How well do first-principles methods describe RuGe (P213)?

### Band gap
| source | value | notes |
|---|---|---|
| HSE06+D3 | 0.61 eV | calculated |
| lab | 0.15 eV | B20 cubic, ceramic, electrical resistivity |